Calculated properties

monoclinic VFe2S4 [Pc] / r²SCAN+rVV10 / ΔEf -0.77 eV per atom
hexagonal Al3GaV2Zr3 [P6_3/mcm], no spin / r2SCAN / ΔEf -0.33 eV per atom
Tl2Cu2SnSe4 [Fmm2] / r²SCAN+rVV10 / ΔEf -0.37 eV per atom
trigonal Co2Sr2K2O7 [P-31m] / r²SCAN+U / ΔEf -1.81 eV per atom
orthorhombic Ta2Sr2O7 [Cmcm] / HSE06 / ΔEf -3.15 eV per atom
tetragonal BiLaNa2S4 [I-4m2] / rev-vdW-DF2 / ΔEf -1.36 eV per atom
cubic Cr2FeS4 [Fd-3m] / PBEsol / ΔEf -0.62 eV per atom; vs observed: formation enthalpy -488 kJ/mol (at 298 K, by galvanic cell measurements)
K2BaMo2O8 [R-3m] / r2SCAN / ΔEf -2.51 eV per atom
tetragonal Hf2MnTe2 [I4/mmm], no spin / r²SCAN+rVV10 / ΔEf -0.39 eV per atom
cubic Sn3Li [Pm-3m] / r2SCAN / ΔEf -0.05 eV per atom
monoclinic VCrLa2O6 [P2_1/c] / r²SCAN+rVV10 / ΔEf -3.30 eV per atom
monoclinic TcK2I6 [P2_1/c] / r2SCAN / ΔEf -0.92 eV per atom
rhombohedral KNaN2O6 [R3m] / r²SCANh / ΔEf -0.99 eV per atom
trigonal GaEuGe [P-3m1] / r2SCAN / ΔEf -0.69 eV per atom
tetragonal Ir7Zr2Te [I4/mmm] / PBE / ΔEf -0.61 eV per atom
LuZnSn2 [P4/nmm] / r2SCAN / ΔEf -0.38 eV per atom
monoclinic Cl2·2H2O [P2_1/c] / r2SCAN / ΔEf -0.78 eV per atom
orthorhombic Au2Ba3As2 [Immm] / PBE / ΔEf -0.93 eV per atom
wurtzite-derived BeCN2 / r²SCAN+rVV10 / ΔEf -0.54 eV per atom
hexagonal Ti2CAs [P6_3/mmc] / r2SCAN / ΔEf -1.01 eV per atom
cubic BeLi2H4 [F-43m] / r2SCAN / ΔEf -0.14 eV per atom
orthorhombic Bi2BaF8 [I222] / PBE / ΔEf -2.80 eV per atom
BaSrCeSnO6 [F-43m] / r2SCAN / ΔEf -2.92 eV per atom
orthorhombic NbLu2LiO6 [Pnnm] / HSE06 / ΔEf -3.16 eV per atom